Crystal; Space group; Case; Theory; Remark; Result; observed
cubic calcium stannate; -; -; PBEsol; -; "minimum optical phonon frequency ω_min at the Γ point (imaginary modes negative) -140.7 cm⁻¹; mean high-frequency relative permittivity 4.179; static refractive index n(0) averaged over directions 2.044; extraordinary minus ordinary refractive index 0.000"; -
Ba2Mg3Ga; R-3m; -; SevenNet-0 (machine-learned potential); -; average volume per atom 31 Å3/atom; -
Sc2FeRuIn2; Amm2; -; SOGGA; -; enthalpy of formation -0.3 eV per atom; -
MgHg4SSe4; R3m; -; PET-OMAD-S (machine-learned potential); -; minimum optical phonon frequency ω_min at the Γ point (imaginary modes negative) 15.69 cm⁻¹; -
SrAg2Al2; I4/mmm; -; LDA (VWN); -; calculated electronic band gap 0.0 eV; -
Ba3GaO; Pm-3m; on the lattice of Ca3GaO; r2SCAN; -; "average DOS within approximately ±0.2 eV of the Fermi level 0.720 states/eV per atom; unscreened plasma energy averaged over polarisation directions 4.778 eV; ρ × λ (directional average) 12.00 10⁻¹⁶ Ω m²"; -
TiAuIn2; P4/mmm; -; HISS; -; average DOS within approximately ±0.4 eV of the Fermi level 0.440 states/eV per atom; -
CsVF3; Pm-3m; -; r2SCAN; -; net magnetic moment μ 0.0 μB per atom; -
Sr2CuAg3Te4; C222; -; r2SCAN; -; calculated electronic band gap 0.9 eV; -
TiNbGaAl; Pmmm; -1% biaxial strain in the (100) plane; r2SCAN; -; "average DOS within approximately ±0.2 eV of the Fermi level 0.502 states/eV per atom; Fermi-surface average of vF 5.234 10⁵ m/s; strain energy per atom 1.034 meV/atom; average in-plane stress (σxx + σyy)/2 (tensile > 0) -1.522 GPa"; -
In4PAs2Sb; P-42m; -; PBEsol; doubtful: two programs disagree under PBEsol; c-axis lattice thermal conductivity at 300 K 14.51 W/mK; -
KGeP; P63mc; -; PBEsol; -; "elastic stiffness coefficient c13 19.31 GPa; elastic stiffness coefficient c33 64.90 GPa; elastic stiffness coefficient c44 23.10 GPa; Poisson's ratio (Voigt–Reuss–Hill average) 0.229; longitudinal sound velocity vl (polycrystalline) 4.829 km s⁻¹; polycrystalline transverse sound velocity 2.865 km s⁻¹"; -
CsLuSeTe; R3m; -; r²SCAN+D3(BJ)-ATM+SOC; -; calculated electronic band gap 1.3 eV; -
cubic diamond (carbon); -; +2.4% uniaxial strain along [111]; MACE-MPA-0 (machine-learned potential); -; "strain energy per atom 10.13 meV/atom; σ_uniaxial (tensile > 0) 23.29 GPa"; -
YSc2GaN; P4/mmm; -; PBEsol; -; "elastic stiffness coefficient c33 244.8 GPa; elastic stiffness coefficient c44 68.72 GPa; unscreened plasma energy averaged over polarisation directions 3.085 eV; unscreened plasma energy in the basal plane 3.049 eV; ωp ∥ c 3.158 eV; ρ × λ (directional average) 20.15 10⁻¹⁶ Ω m²"; -
TaCu3; P-6m2; -; PBEsol; -; "average DOS within approximately ±0.2 eV of the Fermi level 0.509 states/eV per atom; Fermi-surface average of vF 5.518 10⁵ m/s; isotropic shear modulus μ (Hill approximation) 40.19 GPa; Hill Young's modulus EH 111.3 GPa; elastic stiffness coefficient c11 205.6 GPa; elastic stiffness coefficient c12 164.3 GPa"; -
InGa2AlSb4; I-42m; -; TM; -; average volume per atom 30 Å3/atom; -
SrNi2Ge; P63/mmc; -; LAK; -; average DOS within approximately ±0.2 eV of the Fermi level 0.592 states/eV per atom; -
Mg2V2O7 (magnesium pyrovanadate); C2/m; -; HSE06; -; enthalpy of formation -2.6 eV per atom; Mg2V2O7 (P-1): formation enthalpy -2.671 eV/atom (298 K, Kubaschewski's thermochemical tables)
Ca3Sn2PbTe6; C2/m; +1% biaxial strain in the (001) plane; PET-OMAD-S (machine-learned potential); without LO-TO splitting; maximum zone-center phonon frequency (no LO-TO splitting) 163 cm⁻¹; -
Y2ScInN4; I4/mmm; at 9 GPa; HSE06; -; calculated electronic band gap 1.8 eV; -
Sc2CS; R3m; -; HSE06; -; calculated smallest valence-to-conduction band gap at the same k-point 1.386 eV; -
AuCuInGaTe4; I-4; -; HSE06; -; enthalpy of formation -0.4 eV per atom; -
SbTeBr; P21/m; -; LDA; -; calculated electronic band gap 0.7 eV; -
Heusler MgPd2In; -; on the lattice of TiPd2In; LAK; -; "average DOS within approximately ±0.2 eV of the Fermi level 0.368 states/eV per atom; Fermi-surface average of vF 10.01 10⁵ m/s"; -
NaLuO2; P63/mmc; -2% uniaxial strain along [1-100]; HSE06; -; calculated electronic band gap 5.4 eV; -
CaPdAuGa; R3m; -; PBEsol; -; "isotropic shear modulus μ (Hill approximation) 26.23 GPa; Hill Young's modulus EH 68.91 GPa; elastic stiffness coefficient c11 138.9 GPa; elastic stiffness coefficient c12 75.09 GPa; elastic stiffness coefficient c13 34.95 GPa; elastic stiffness coefficient c33 59.93 GPa"; -
rocksalt scandium monoselenide; Fm-3m; +2% biaxial strain in the (001) plane, other dimensions held; MS1; -; "average DOS within approximately ±0.2 eV of the Fermi level 0.632 states/eV per atom; Fermi-surface average of vF 6.445 10⁵ m/s; strain energy per atom 8.931 meV/atom; average in-plane stress (σxx + σyy)/2 (tensile > 0) 3.898 GPa"; -
ScInN2; C2/m; -; HSE06; -; calculated electronic band gap 2.6 eV; -
TaVSn2; I4mm; at 1 GPa; HSE06; -; calculated electronic band gap 0.0 eV; -
NiZnAs; F-43m; -; LAK; -; average DOS within approximately ±0.4 eV of the Fermi level 0.408 states/eV per atom; -
BeCdSe2; Cm; -2.25% biaxial strain in the (010) plane, other dimensions held; r2SCAN; -; "minimum optical phonon frequency ω_min at the Γ point (imaginary modes negative) 35.66 cm⁻¹; mean high-frequency relative permittivity 6.163; static refractive index n(0) averaged over directions 2.482"; -